formula; space group; system; method; remark; result; expt.
Fe₃Al₂Si; P-3m1, trigonal; -; r²SCAN; -; heat of formation -0.20 eV per atom; -
BeO; P42/mnm; +1% biaxial strain in the (001) plane; GGA-PBEsol; -; cell volume per atom 7.3 Å3/atom; unstrained BeO (P42/mnm): volume 6.97 Å³/atom (diffraction)
Pt₂VTeSe₅; Cm, monoclinic; -; optPBE-vdW; doubtful: it relaxed to a cell whose proportions differ from the given one's by over 8%; cell volume per atom 23.3 Å3/atom; -
TiVO₃; R3c, rhombohedral; -; GGA-PBEsol; -; cell volume per atom 10.0 Å3/atom; -
CaTi₂O₄; Cmcm, orthorhombic; -0.5% (001) biaxial strain; r²SCAN; -; cell volume per atom 10.7 Å3/atom; unstrained CaTi2O4 (Cmcm): volume 10.87 Å³/atom (diffraction)
TiPt3SiGe; P-6m2; -; optB88-vdW; doubtful: the smearing may have much effect on the result; net magnetic moment μ 0.00 μB/atom; -
LiS₈; Cm, monoclinic; pressurized to 4.5 GPa; GGA-PBEsol; -; electronic DOS in a window of about ±0.2 eV centered on the Fermi energy 0.186 states/eV per atom; -
TaCr5; Cmmm; -; GGA-PBEsol; -; electronic DOS in a window of about ±0.2 eV centered on the Fermi energy 0.606 states/eV per atom; -